Relaxed structures from a DFT study of interstitial Si in Sb2Se3 (Pnma)

They can include metastable forms and reference structures, such as a clean host or a free molecule. Learned potentials proposed many of the starting structures, and made any amorphous part.

A periodic cell (Sb48Se72Si, charge +2), relaxed in r2SCAN+rVV10:
121
Lattice="0 11.9659 11.609 0 11.9659 -11.609 -12.0115 0 11.609" pbc="T T T"
Se -0.469 11.026 -7.579
Se -0.645 14.976 -7.207
Sb -1.76 13.026 -5.304
Sb -1.812 8.928 -5.242
Sb -6.39 10.927 -3.774
Se -2.531 7.045 -3.541
Se -2.528 10.957 -3.503
Se -2.507 14.899 -3.536
Sb -0.328 3.104 -2.206
Se -8.57 10.949 -2.22
Sb -0.345 18.863 -1.968
Sb -0.334 7.039 -1.922
Sb -0.356 10.958 -1.941
Sb -0.314 14.9 -1.93
Se -5.374 8.95 -1.487
Se -5.405 12.944 -1.461
Se -5.385 16.934 -1.528
Se -1.542 5.08 -0.693
Se -1.544 9.006 -0.563
Se -1.544 12.93 -0.599
Se -1.555 16.857 -0.634
Se -1.486 20.854 -0.623
Sb -7.737 8.94 -0.416
Sb -7.782 12.934 -0.407
Sb -4.269 18.93 0.45
Sb -4.255 6.957 0.486
Sb -4.29 10.943 0.455
Sb -4.291 14.943 0.467
Se -10.545 10.867 0.736
Sb -0.797 2.11 1.481
Se -6.648 6.958 1.522
Se -6.66 10.952 1.529
Se -6.666 14.945 1.519
Se -3.485 20.916 2.241
Se -3.475 4.963 2.263
Se -3.473 8.962 2.276
Se -3.486 12.949 2.257
Se -3.479 16.938 2.262
Si -11.268 12.214 2.442
Se -9.456 8.847 3.517
Se -9.419 12.963 3.515
Se -9.489 17.008 3.584
Sb -5.644 4.966 3.817
Sb -5.644 8.96 3.837
Sb -5.636 12.952 3.842
Sb -5.654 16.944 3.819
Sb -5.651 20.927 3.824
Se -0.63 18.89 4.295
Se -0.659 7.002 4.404
Se -0.671 10.954 4.382
Se -0.673 14.927 4.387
Se -4.459 2.956 5.193
Se -4.477 6.955 5.197
Se -4.455 10.956 5.2
Se -4.47 14.958 5.189
Se -4.479 18.941 5.186
Se -4.472 22.904 5.21
Sb -10.229 6.932 5.288
Sb -10.184 10.841 5.409
Sb -10.238 18.93 5.375
Sb -10.288 14.948 5.454
Sb -1.752 5.009 6.246
Sb -1.75 16.915 6.175
Sb -1.765 8.921 6.276
Sb -1.783 12.917 6.281
Se -7.535 0.967 6.431
Se -7.547 4.946 6.432
Se -7.556 8.976 6.423
Se -7.551 12.947 6.436
Se -7.551 16.937 6.427
Se -7.555 20.92 6.447
Se -11.346 9.01 7.197
Se -11.326 12.891 7.241
Se -11.42 4.994 7.337
Se -11.356 16.903 7.288
Sb -6.376 2.976 7.827
Sb -6.391 6.945 7.799
Sb -6.372 10.952 7.791
Sb -6.382 14.941 7.803
Sb -6.376 18.922 7.791
Se -2.577 14.99 8.033
Se -2.533 6.928 8.095
Se -2.533 10.943 8.133
Se -8.558 2.949 9.366
Se -8.557 6.956 9.35
Se -8.541 10.957 9.36
Se -8.549 14.939 9.363
Se -8.529 18.923 9.376
Sb -0.287 10.844 9.516
Se -5.358 8.938 10.093
Se -5.371 12.951 10.108
Se -5.357 16.926 10.132
Se -1.58 12.973 10.801
Sb -7.757 4.973 11.143
Sb -7.727 8.964 11.167
Sb -7.748 12.936 11.171
Sb -7.744 16.921 11.174
Sb -4.267 10.929 12.028
Sb -4.317 14.939 12.044
Se -10.511 3.185 12.218
Se -10.435 7.146 12.2
Se -10.48 14.887 12.239
Se -10.454 18.784 12.22
Se -10.466 10.99 12.27
Se -6.655 6.959 13.096
Se -6.649 10.936 13.076
Se -6.672 14.931 13.124
Sb -11.581 5.186 13.542
Sb -11.683 9.046 13.614
Sb -11.689 12.941 13.605
Sb -11.688 16.863 13.604
Sb -11.691 20.718 13.57
Se -3.543 12.887 13.865
Se -9.503 8.989 15.195
Se -9.523 12.949 15.207
Se -9.496 16.862 15.158
Sb -5.704 12.936 15.552
Sb -10.276 10.946 16.999
Sb -10.267 14.924 17.009
Se -11.406 8.963 18.991
Se -11.416 12.953 18.983

A periodic cell (Sb48Se72Si, charge +4), relaxed in r2SCAN+rVV10:
121
Lattice="0 11.9659 11.609 0 11.9659 -11.609 -12.0115 0 11.609" pbc="T T T"
Se -0.6 11.003 -7.331
Se -0.654 14.97 -7.217
Sb -1.824 8.937 -5.255
Sb -1.811 12.992 -5.339
Sb -6.354 10.962 -3.85
Se -2.484 7.026 -3.483
Se -2.533 10.983 -3.513
Se -2.513 14.979 -3.529
Sb -0.391 3.005 -2.181
Se -8.542 10.973 -2.249
Sb -0.299 14.971 -1.959
Sb -0.381 10.959 -1.901
Sb -0.376 18.982 -1.899
Sb -0.31 6.986 -1.815
Se -5.369 8.984 -1.474
Se -5.358 13.035 -1.421
Se -5.357 16.895 -1.424
Se -1.481 4.996 -0.575
Se -1.559 9.002 -0.559
Se -1.544 13.024 -0.597
Se -1.544 16.925 -0.598
Se -1.557 20.945 -0.563
Sb -7.788 12.912 -0.509
Sb -7.729 8.959 -0.392
Sb -3.866 14.968 0.227
Sb -4.263 6.992 0.457
Sb -4.288 10.981 0.466
Sb -4.285 18.958 0.469
Se -10.533 10.911 0.714
Se -6.645 6.994 1.515
Se -6.664 10.976 1.512
Se -6.835 14.962 1.686
Sb -11.783 12.822 2.112
Se -3.559 13.062 2.208
Se -3.554 16.872 2.209
Se -3.461 5.006 2.272
Se -3.475 8.996 2.272
Se -3.472 20.936 2.273
Si -8.976 14.968 2.356
Se -9.439 13.053 3.515
Se -9.435 16.885 3.515
Se -9.504 8.912 3.601
Sb -5.627 5.006 3.84
Sb -5.633 9.005 3.821
Sb -5.634 20.931 3.82
Sb -5.684 12.978 3.898
Sb -5.68 16.955 3.896
Se -0.592 6.98 4.266
Se -0.649 11.025 4.372
Se -0.661 14.976 4.389
Se -0.649 18.926 4.375
Se -4.464 3.002 5.21
Se -4.475 7.006 5.221
Se -4.439 10.987 5.194
Se -4.477 14.964 5.22
Se -4.441 18.94 5.195
Se -4.476 22.925 5.218
Sb -10.225 6.882 5.324
Sb -10.344 10.718 5.546
Sb -10.333 19.24 5.535
Sb -10.421 14.975 5.713
Sb -1.756 12.972 6.238
Sb -1.752 16.989 6.234
Sb -1.811 4.997 6.278
Sb -1.812 9.055 6.347
Se -7.544 0.996 6.423
Se -7.543 4.998 6.425
Se -7.545 12.967 6.45
Se -7.545 8.987 6.46
Se -7.545 16.954 6.451
Se -7.543 20.935 6.459
Se -11.356 8.989 7.309
Se -11.402 12.96 7.336
Se -11.396 16.991 7.33
Se -11.401 4.993 7.362
Sb -6.374 2.995 7.779
Sb -6.356 6.992 7.764
Sb -6.364 10.985 7.841
Sb -6.364 14.957 7.802
Sb -6.36 18.929 7.841
Se -2.526 7.001 8.093
Se -2.479 10.956 8.122
Se -2.597 14.973 8.077
Se -8.557 2.996 9.337
Se -8.543 6.984 9.366
Se -8.53 10.982 9.393
Se -8.535 14.961 9.374
Se -8.531 18.94 9.386
Sb -0.303 10.992 9.789
Se -5.369 8.979 10.138
Se -5.354 12.97 10.14
Se -5.354 16.955 10.138
Se -1.478 12.979 11.033
Sb -7.787 5.04 11.096
Sb -7.726 8.992 11.226
Sb -7.739 12.974 11.186
Sb -7.74 16.945 11.185
Sb -4.262 10.98 12.068
Sb -4.26 14.967 12.076
Se -10.521 3 12.282
Se -10.537 7.071 12.33
Se -10.499 11.036 12.261
Se -10.477 14.977 12.257
Se -10.498 18.917 12.264
Se -6.663 6.983 13.124
Se -6.644 10.968 13.129
Se -6.626 14.965 13.139
Sb -11.684 13.018 13.622
Sb -11.685 16.938 13.625
Sb -11.71 20.864 13.647
Sb -11.782 5.167 13.732
Sb -11.71 9.095 13.652
Se -3.459 12.961 13.884
Se -9.497 9.076 15.202
Se -9.492 13.038 15.17
Se -9.49 16.916 15.17
Sb -5.628 12.97 15.451
Sb -10.225 11.106 16.93
Sb -10.283 14.979 17.066
Se -11.347 8.993 18.913
Se -11.4 12.989 18.967

A periodic cell (Sb48Se72Si), relaxed in r2SCAN+rVV10:
121
Lattice="0 11.9659 11.609 0 11.9659 -11.609 -12.0115 0 11.609" pbc="T T T"
Sb -1.199 11.982 -9.995
Se -0.658 10.972 -7.211
Se -0.736 14.954 -7.181
Sb -1.742 13.019 -5.292
Sb -1.799 9.019 -5.244
Se -2.536 6.965 -3.555
Sb -6.291 10.896 -3.647
Se -2.521 10.902 -3.457
Se -2.572 14.891 -3.446
Sb -0.267 6.969 -2.201
Se -8.546 10.976 -2.25
Sb -0.258 2.94 -1.996
Sb -0.349 14.967 -2
Sb -0.221 11.015 -1.893
Sb -0.424 18.898 -1.892
Se -5.402 8.995 -1.506
Se -5.356 12.985 -1.505
Se -5.375 16.966 -1.535
Se -1.544 5.068 -0.723
Se -1.558 8.896 -0.707
Se -1.535 12.905 -0.584
Se -1.506 20.902 -0.557
Se -1.55 16.863 -0.516
Sb -7.783 8.961 -0.449
Sb -7.762 13.013 -0.435
Sb -4.255 6.961 0.535
Sb -4.28 11.042 0.476
Sb -4.274 15.036 0.484
Sb -4.251 19.007 0.53
Se -10.454 11.012 0.646
Se -6.654 6.995 1.547
Se -6.649 10.997 1.542
Se -6.683 14.99 1.485
Sb -0.227 5.484 1.631
Sb -0.221 8.452 1.605
Si -10.842 13.025 1.751
Se -3.493 4.98 2.261
Se -3.479 9.002 2.268
Se -3.491 13.011 2.268
Se -3.531 16.971 2.316
Se -3.571 20.949 2.304
Se -9.649 17.024 3.55
Se -9.449 9.005 3.6
Se -9.471 13.049 3.579
Sb -5.672 9 3.837
Sb -5.673 12.991 3.831
Sb -5.683 4.982 3.851
Sb -5.72 16.957 3.911
Sb -5.758 20.934 3.928
Se -0.582 18.952 4.225
Se -0.732 10.885 4.434
Se -0.661 14.887 4.377
Se -0.688 6.963 4.598
Se -4.461 2.988 5.224
Se -4.47 6.987 5.17
Se -4.47 11.009 5.17
Se -4.482 14.984 5.216
Se -4.499 18.954 5.212
Se -4.469 22.919 5.207
Sb -10.146 18.96 5.251
Sb -10.254 6.948 5.363
Sb -10.275 11.033 5.385
Sb -10.356 15.165 5.405
Sb -1.733 12.806 6.227
Sb -1.769 4.949 6.292
Sb -1.818 8.84 6.336
Sb -1.749 16.809 6.274
Se -7.53 9.006 6.415
Se -7.561 12.975 6.444
Se -7.502 1.001 6.508
Se -7.491 5.003 6.453
Se -7.553 16.936 6.475
Se -7.51 20.943 6.497
Se -11.362 4.99 7.305
Se -11.354 8.963 7.275
Se -11.378 12.942 7.385
Se -11.418 16.894 7.423
Sb -6.331 7.005 7.772
Sb -6.355 10.998 7.77
Sb -6.383 14.96 7.841
Sb -6.283 3.051 7.923
Sb -6.385 18.928 7.864
Se -2.62 10.954 8.115
Se -2.513 15.005 8.11
Se -2.597 6.899 8.184
Se -8.524 2.977 9.329
Se -8.505 7 9.318
Se -8.517 10.968 9.345
Sb -0.36 10.818 9.413
Se -8.563 14.962 9.386
Se -8.566 18.949 9.399
Se -5.403 16.961 10.134
Se -5.369 8.99 10.165
Se -5.411 12.951 10.153
Se -1.717 13.019 10.807
Sb -7.746 5.023 11.155
Sb -7.77 8.98 11.208
Sb -7.858 12.903 11.202
Sb -7.761 16.884 11.243
Sb -4.396 10.96 12.024
Sb -4.311 14.935 11.988
Se -10.454 2.871 12.14
Se -10.392 6.957 12.072
Se -10.458 11.069 12.099
Se -10.455 14.927 12.269
Se -10.479 18.879 12.332
Se -6.69 6.974 13.085
Se -6.752 10.96 13.11
Se -6.664 14.954 13.111
Sb -11.705 12.879 13.411
Sb -11.671 16.879 13.637
Sb -11.662 20.808 13.768
Se -3.621 13.045 13.898
Se -9.608 8.92 15.113
Se -9.527 12.838 15.164
Se -9.464 16.852 15.198
Sb -5.905 12.96 15.868
Sb -10.272 10.827 16.877
Sb -10.253 14.838 16.927
Se -11.419 12.928 19.019
Se -11.486 8.947 19.121

A periodic cell (Sb48Se72Si, charge +3, atomic moments summing to 0.5 μB), relaxed in r2SCAN+rVV10:
121
Lattice="0 11.9659 11.609 0 11.9659 -11.609 -12.0115 0 11.609" pbc="T T T"
Se -0.585 10.998 -7.362
Se -0.654 14.976 -7.208
Sb -1.809 12.986 -5.316
Sb -1.821 8.949 -5.243
Sb -6.377 10.971 -3.801
Se -2.486 7.048 -3.483
Se -2.501 10.974 -3.499
Se -2.529 14.976 -3.534
Sb -0.395 3.011 -2.191
Se -8.579 10.937 -2.244
Sb -0.33 10.964 -1.854
Sb -0.331 14.973 -1.919
Sb -0.331 18.984 -1.852
Sb -0.322 7.005 -1.798
Se -5.382 8.986 -1.453
Se -5.398 12.979 -1.509
Se -5.392 16.95 -1.505
Se -1.493 5.01 -0.585
Se -1.578 12.99 -0.619
Se -1.578 16.96 -0.616
Se -1.571 9.019 -0.542
Sb -7.793 12.917 -0.542
Se -1.576 20.931 -0.543
Sb -7.747 8.949 -0.378
Sb -4.319 10.974 0.441
Sb -4.317 18.964 0.445
Sb -4.266 6.993 0.482
Sb -3.892 14.972 0.483
Se -10.551 10.908 0.723
Se -6.65 6.992 1.54
Se -6.681 10.995 1.512
Se -6.825 14.969 1.658
Sb -11.784 12.827 2.143
Se -3.466 5.016 2.289
Se -3.493 9.013 2.277
Se -3.494 12.995 2.289
Si -8.973 14.971 2.349
Se -3.489 16.941 2.293
Se -3.492 20.924 2.279
Se -9.442 13.056 3.518
Se -9.438 16.889 3.519
Se -9.511 8.894 3.577
Sb -5.657 9.003 3.832
Sb -5.654 20.937 3.832
Sb -5.636 5.007 3.862
Sb -5.675 12.976 3.882
Sb -5.672 16.965 3.885
Se -0.582 6.99 4.24
Se -0.66 11.04 4.349
Se -0.684 14.977 4.401
Se -0.654 18.91 4.351
Se -4.465 3.002 5.223
Se -4.483 7.016 5.226
Se -4.466 10.981 5.216
Se -4.491 14.966 5.232
Se -4.466 18.952 5.219
Se -4.486 22.92 5.229
Sb -10.231 6.876 5.304
Sb -10.323 10.697 5.526
Sb -10.317 19.262 5.52
Sb -10.428 14.979 5.736
Sb -1.763 12.971 6.224
Sb -1.759 16.991 6.224
Sb -1.812 5.001 6.303
Se -7.547 0.992 6.441
Se -7.545 5.009 6.438
Sb -1.82 9.042 6.366
Se -7.573 9.014 6.457
Se -7.563 12.979 6.461
Se -7.565 16.948 6.461
Se -7.577 20.909 6.457
Se -11.336 8.964 7.263
Se -11.395 12.955 7.336
Se -11.393 16.998 7.335
Se -11.414 4.994 7.366
Sb -6.378 2.997 7.813
Sb -6.372 6.986 7.81
Sb -6.383 10.988 7.816
Sb -6.367 14.961 7.806
Sb -6.385 18.933 7.818
Se -2.503 7.012 8.111
Se -2.489 10.941 8.124
Se -2.6 14.974 8.067
Se -8.589 3.001 9.316
Se -8.575 7.026 9.366
Se -8.539 10.992 9.402
Se -8.532 14.963 9.394
Se -8.54 18.934 9.403
Sb -0.325 10.978 9.808
Se -5.378 8.98 10.161
Se -5.349 12.977 10.162
Se -5.352 16.954 10.163
Se -1.494 12.975 11.024
Sb -7.789 5.04 11.065
Sb -7.745 9.006 11.232
Sb -7.738 12.972 11.197
Sb -7.741 16.947 11.198
Sb -4.268 10.984 12.093
Sb -4.261 14.97 12.084
Se -10.503 14.975 12.226
Se -10.519 3.004 12.282
Se -10.55 7.08 12.337
Se -10.514 11.042 12.261
Se -10.519 18.914 12.262
Se -6.68 6.973 13.124
Se -6.651 10.973 13.152
Se -6.625 14.966 13.153
Sb -11.717 13.018 13.602
Sb -11.716 16.935 13.603
Sb -11.738 9.091 13.653
Sb -11.74 20.872 13.651
Sb -11.781 5.173 13.766
Se -3.466 12.956 13.901
Se -9.513 13.059 15.149
Se -9.512 9.101 15.189
Se -9.513 16.892 15.15
Sb -5.637 12.969 15.472
Sb -10.239 11.123 16.916
Sb -10.294 14.976 17.064
Se -11.335 9.022 18.869
Se -11.418 12.991 18.976

A periodic cell (Sb24Se36Si, charge +2), relaxed in r2SCAN+rVV10 with forces of up to 0.11 eV/Å left:
61
Lattice="0 0 -11.609 0 -11.9659 0 -12.0115 0 0" pbc="T T T"
Sb -4.311 -8.972 -11.156
Sb -4.304 -4.992 -11.105
Sb -4.305 -0.972 -11.091
Se -10.583 -9.03 -11.021
Se -10.623 -4.991 -10.982
Se -10.641 -1.047 -10.992
Se -6.676 -8.96 -10.101
Se -6.676 -4.989 -10.058
Se -6.661 -1.014 -10.025
Sb -11.836 -10.992 -9.695
Sb -11.781 -7.033 -9.656
Sb -11.843 -3.029 -9.575
Se -3.495 -10.95 -9.328
Se -3.495 -6.981 -9.333
Se -3.459 -3.006 -9.316
Se -9.488 -11.191 -8.351
Se -9.443 -6.834 -8.333
Se -9.579 -3.007 -8.117
Sb -5.651 -10.966 -7.721
Sb -5.638 -6.944 -7.732
Sb -5.618 -2.972 -7.738
Se -0.74 -8.983 -7.311
Se -0.669 -5.01 -7.318
Se -0.685 -0.993 -7.305
Sb -8.763 -9.036 -6.968
Se -4.5 -8.948 -6.367
Se -4.472 -0.962 -6.364
Sb -10.268 -4.979 -6.329
Se -4.489 -4.98 -6.346
Sb -10.274 -1.051 -6.333
Si -11.073 -8.992 -5.791
Sb -1.905 -6.954 -5.352
Sb -1.726 -2.997 -5.388
Sb -1.906 -11.005 -5.346
Se -7.57 -3.029 -5.156
Se -7.556 -11.041 -5.116
Se -7.587 -7.009 -5.079
Se -11.366 -7.113 -4.451
Se -11.378 -10.851 -4.435
Se -11.321 -3.013 -4.401
Sb -6.395 -9.012 -3.736
Sb -6.419 -4.974 -3.709
Sb -6.426 -1.093 -3.712
Se -2.47 -4.997 -3.554
Se -2.468 -1.005 -3.557
Se -2.557 -8.971 -3.544
Se -8.585 -9.009 -2.193
Se -8.615 -4.983 -2.2
Se -8.61 -1.019 -2.192
Sb -0.383 -8.952 -1.912
Sb -0.325 -4.963 -1.884
Sb -0.318 -0.993 -1.886
Se -5.421 -6.974 -1.466
Se -5.437 -3.001 -1.469
Se -5.405 -10.999 -1.437
Se -1.608 -2.967 -0.688
Se -1.608 -10.958 -0.644
Se -1.596 -6.941 -0.614
Sb -7.791 -10.987 -0.385
Sb -7.793 -7.001 -0.391
Sb -7.808 -3.018 -0.392

A periodic cell (Sb48Se72Si, charge +2), relaxed in r2SCAN+rVV10:
121
Lattice="0 11.9659 11.609 0 11.9659 -11.609 -12.0115 0 11.609" pbc="T T T"
Se -0.659 10.979 -7.363
Se -0.722 14.956 -7.363
Sb -1.736 8.977 -5.417
Sb -1.886 12.935 -5.407
Sb -6.41 10.975 -3.836
Se -2.532 7.01 -3.591
Se -2.491 11.005 -3.584
Se -2.547 14.96 -3.593
Se -8.565 10.974 -2.255
Sb -0.351 6.999 -2.054
Sb -0.359 2.993 -2.038
Sb -0.354 10.985 -1.923
Sb -0.402 14.958 -1.913
Sb -0.357 18.927 -1.924
Se -5.391 8.989 -1.495
Se -5.384 12.96 -1.498
Se -5.389 16.955 -1.501
Se -1.544 5.014 -0.683
Se -1.563 9.018 -0.682
Se -1.558 20.904 -0.683
Se -1.593 12.979 -0.618
Se -1.596 16.943 -0.618
Sb -7.771 8.986 -0.441
Sb -7.766 12.964 -0.445
Sb -4.279 6.987 0.438
Sb -4.274 10.98 0.447
Sb -4.284 14.966 0.421
Sb -4.275 18.946 0.447
Se -10.556 10.935 0.564
Se -6.657 6.984 1.487
Se -6.639 10.974 1.516
Se -6.661 14.959 1.466
Sb -11.764 12.959 1.829
Se -3.494 4.984 2.231
Se -3.47 8.971 2.241
Se -3.474 12.975 2.242
Se -3.476 16.949 2.246
Se -3.472 20.942 2.24
Se -9.422 12.78 3.228
Se -9.416 17.13 3.234
Se -9.519 8.932 3.484
Sb -5.669 5.001 3.795
Sb -5.641 8.99 3.805
Sb -5.619 12.967 3.824
Sb -5.621 16.969 3.828
Sb -5.639 20.947 3.807
Se -0.653 6.974 4.241
Se -0.662 10.976 4.3
Se -0.666 14.958 4.305
Se -0.663 18.945 4.302
Sb -8.756 14.948 4.627
Se -4.515 2.999 5.174
Se -4.488 6.968 5.173
Sb -10.252 10.915 5.21
Se -4.469 10.969 5.181
Se -4.466 14.966 5.197
Sb -10.25 19.006 5.213
Se -4.472 18.964 5.188
Se -4.482 22.961 5.174
Sb -10.289 6.962 5.359
Si -11.082 14.958 5.783
Sb -1.885 5.011 6.202
Sb -1.739 8.975 6.185
Sb -1.775 12.969 6.224
Sb -1.777 16.954 6.225
Se -7.578 0.996 6.409
Se -7.58 4.966 6.411
Se -7.557 8.954 6.405
Se -7.565 20.944 6.404
Se -7.528 12.921 6.478
Se -7.531 16.98 6.482
Se -11.369 13.09 7.126
Se -11.366 16.833 7.122
Se -11.357 9.031 7.238
Se -11.394 4.996 7.282
Sb -6.394 2.978 7.777
Sb -6.405 6.946 7.772
Sb -6.371 10.883 7.829
Sb -6.352 14.946 7.83
Sb -6.372 19.011 7.831
Se -2.49 6.945 8.018
Se -2.526 10.937 8.015
Se -2.547 14.961 8.038
Se -8.556 2.988 9.358
Se -8.564 6.973 9.351
Se -8.551 10.941 9.364
Se -8.548 14.953 9.357
Se -8.553 18.97 9.368
Sb -0.346 10.947 9.548
Se -5.391 8.962 10.11
Se -5.386 12.952 10.102
Se -5.388 16.965 10.1
Se -1.545 12.941 10.919
Sb -7.769 4.976 11.163
Sb -7.772 8.949 11.164
Sb -7.766 12.95 11.159
Sb -7.767 16.947 11.16
Sb -4.282 10.973 12.046
Sb -4.282 14.964 12.031
Se -10.526 2.987 12.149
Se -10.555 7.011 12.174
Se -10.517 10.985 12.213
Se -10.515 14.961 12.218
Se -10.521 18.932 12.216
Se -6.643 6.976 13.118
Se -6.657 10.962 13.096
Se -6.661 14.956 13.081
Sb -11.753 4.992 13.454
Sb -11.728 8.997 13.562
Sb -11.688 12.981 13.599
Sb -11.692 16.944 13.603
Sb -11.732 20.925 13.562
Se -3.495 12.969 13.838
Se -9.515 9.022 15.091
Se -9.511 12.97 15.143
Se -9.512 16.948 15.144
Sb -5.667 12.969 15.408
Sb -10.287 10.99 16.964
Sb -10.286 14.959 16.956
Se -11.362 8.924 18.844
Se -11.394 12.956 18.892

A periodic cell (Sb24Se36Si, charge +2), relaxed in r2SCAN+rVV10 with forces of up to 0.10 eV/Å left:
61
Lattice="0 0 -11.609 0 -11.9659 0 -12.0115 0 0" pbc="T T T"
Sb -4.248 -8.849 -11.225
Sb -4.377 -0.96 -11.202
Sb -4.221 -4.914 -11.107
Se -10.431 -9.05 -11.002
Se -10.461 -0.897 -10.993
Se -10.47 -5.092 -10.93
Se -6.614 -8.923 -10.16
Se -6.629 -4.947 -10.103
Se -6.705 -0.951 -10.097
Sb -1.184 -11.955 -9.973
Si -10.853 -10.907 -9.753
Sb -11.689 -7.059 -9.545
Sb -11.618 -3.124 -9.546
Se -3.542 -10.811 -9.356
Se -3.432 -6.927 -9.355
Se -3.471 -2.939 -9.357
Se -9.434 -10.976 -7.997
Se -9.475 -7.041 -8.044
Se -9.441 -2.989 -8.049
Sb -5.615 -6.921 -7.787
Sb -5.647 -2.93 -7.793
Sb -5.778 -10.895 -7.441
Se -0.566 -5.008 -7.397
Se -0.62 -9.004 -7.27
Se -0.649 -1.048 -7.22
Se -4.438 -8.882 -6.355
Se -4.471 -4.913 -6.429
Se -4.434 -0.927 -6.412
Sb -10.19 -5.024 -6.312
Sb -10.27 -1.064 -6.172
Sb -10.286 -8.929 -6.145
Sb -1.73 -10.968 -5.402
Sb -1.729 -7.024 -5.37
Sb -1.78 -3.072 -5.327
Se -7.492 -10.967 -5.161
Se -7.528 -6.97 -5.188
Se -7.549 -2.966 -5.197
Se -11.371 -10.992 -4.3
Se -11.335 -6.972 -4.343
Se -11.365 -3.018 -4.338
Sb -6.403 -4.963 -3.841
Sb -6.337 -8.892 -3.736
Sb -6.363 -1.033 -3.749
Se -2.501 -1.048 -3.592
Se -2.456 -8.953 -3.547
Se -2.451 -5.02 -3.515
Se -8.544 -8.944 -2.267
Se -8.559 -0.947 -2.25
Se -8.546 -4.94 -2.246
Sb -0.294 -1.033 -2.153
Sb -0.269 -8.867 -2.02
Sb -0.285 -4.97 -1.911
Se -5.344 -10.93 -1.529
Se -5.354 -6.918 -1.545
Se -5.364 -2.941 -1.475
Se -1.612 -10.946 -0.845
Se -1.491 -6.962 -0.602
Se -1.44 -2.958 -0.628
Sb -7.72 -10.924 -0.451
Sb -7.715 -6.956 -0.438
Sb -7.755 -2.975 -0.427

A periodic cell (Sb24Se36Si, charge +2), relaxed in r2SCAN+rVV10 with forces of up to 0.13 eV/Å left:
61
Lattice="0 0 -11.609 0 -11.9659 0 -12.0115 0 0" pbc="T T T"
Sb -4.245 -9.032 -11.203
Sb -4.234 -5.006 -11.206
Sb -4.287 -1.039 -11.199
Se -10.532 -1.049 -11.007
Se -10.56 -5.032 -10.943
Se -10.376 -8.999 -10.742
Se -6.629 -5.044 -10.158
Se -6.626 -9.019 -10.124
Se -6.651 -1.071 -10.099
Sb -11.767 -3.015 -9.709
Sb -11.747 -11.095 -9.592
Sb -11.745 -6.963 -9.453
Se -3.456 -11.014 -9.376
Se -3.434 -7.037 -9.394
Se -3.47 -3.045 -9.373
Se -9.586 -10.999 -8.06
Se -9.597 -2.947 -8.058
Se -9.551 -6.961 -7.986
Sb -5.668 -11.048 -7.895
Sb -5.636 -6.958 -7.893
Sb -5.62 -3.022 -7.795
Se -0.695 -8.982 -7.298
Se -0.674 -4.965 -7.283
Se -0.711 -0.974 -7.267
Se -4.526 -8.989 -6.475
Se -4.472 -5.022 -6.439
Se -4.496 -1.013 -6.446
Sb -10.324 -1.014 -6.259
Sb -10.341 -8.978 -6.195
Sb -10.283 -4.935 -6.233
Sb -1.787 -6.902 -5.472
Sb -1.831 -11.008 -5.42
Se -7.59 -11.07 -5.283
Sb -1.848 -2.953 -5.309
Se -7.585 -7.061 -5.231
Se -7.553 -3.07 -5.199
Se -11.417 -6.937 -4.387
Se -11.464 -2.978 -4.263
Se -11.553 -10.85 -4.179
Sb -6.277 -9.064 -4.164
Sb -6.38 -5.059 -3.835
Sb -6.411 -1.064 -3.846
Se -2.625 -8.947 -3.626
Se -2.599 -4.984 -3.572
Se -2.584 -0.986 -3.538
Se -8.454 -9.128 -2.27
Se -8.545 -5.051 -2.268
Se -8.583 -1.05 -2.264
Si -0.958 -9.224 -2.115
Sb -0.344 -0.977 -2.062
Sb -0.458 -4.92 -2.016
Sb -10.814 -7.941 -1.566
Se -5.375 -11.036 -1.475
Se -5.285 -7.026 -1.542
Se -5.383 -3.042 -1.539
Se -1.521 -10.904 -0.672
Se -1.474 -7.16 -0.712
Se -1.584 -2.931 -0.639
Sb -7.786 -3.065 -0.524
Sb -7.741 -11.083 -0.408
Sb -7.603 -7.021 -0.424

A periodic cell (Sb24Se36Si, charge +4), relaxed in r2SCAN+rVV10:
61
Lattice="0 0 -11.609 0 -11.9659 0 -12.0115 0 0" pbc="T T T"
Sb -4.258 -4.815 -11.195
Sb -4.278 -0.962 -11.185
Se -10.481 -5.065 -10.985
Se -10.479 -1.11 -10.99
Se -10.433 -9.058 -10.934
Se -6.635 -4.958 -10.12
Se -6.658 -0.937 -10.125
Se -6.444 -8.94 -9.895
Sb -11.742 -3.077 -9.782
Sb -11.664 -11.033 -9.608
Sb -11.65 -7.077 -9.571
Se -3.481 -2.92 -9.344
Se -3.387 -11.031 -9.15
Se -3.381 -6.885 -9.199
Si -4.299 -8.962 -9.134
Se -9.509 -11.065 -8.011
Se -9.503 -6.989 -7.995
Se -9.648 -3.045 -8.014
Sb -5.688 -2.924 -7.795
Sb -5.869 -6.691 -7.691
Sb -5.95 -11.128 -7.587
Se -0.619 -9.021 -7.332
Se -0.741 -5.055 -7.176
Se -0.753 -1.009 -7.194
Se -4.538 -8.909 -6.736
Se -4.501 -4.816 -6.369
Se -4.527 -1.02 -6.333
Sb -10.29 -9.04 -6.238
Sb -10.314 -5.029 -6.211
Sb -10.32 -1.078 -6.241
Sb -1.713 -11.119 -5.409
Sb -1.723 -6.905 -5.384
Sb -1.807 -3.028 -5.251
Se -7.549 -11.011 -5.171
Se -7.513 -6.935 -5.213
Se -7.673 -2.974 -5.151
Se -11.408 -7.051 -4.26
Se -11.418 -10.982 -4.24
Se -11.43 -3.026 -4.202
Sb -6.347 -4.907 -3.918
Sb -6.349 -1.056 -3.878
Sb -6.427 -8.948 -3.765
Se -2.546 -5.044 -3.512
Se -2.553 -1.001 -3.517
Se -2.641 -8.983 -3.31
Se -8.547 -8.937 -2.261
Se -8.483 -5.008 -2.198
Se -8.514 -0.919 -2.184
Sb -0.261 -8.991 -1.951
Sb -0.332 -4.985 -2.026
Sb -0.346 -1.009 -2.024
Se -5.32 -6.884 -1.663
Se -5.339 -10.973 -1.616
Se -5.319 -2.938 -1.414
Sb -3.68 -8.894 -0.846
Se -1.538 -3.011 -0.638
Se -1.482 -10.949 -0.533
Se -1.468 -6.998 -0.522
Sb -7.699 -10.944 -0.43
Sb -7.663 -6.928 -0.431
Sb -7.784 -2.951 -0.415
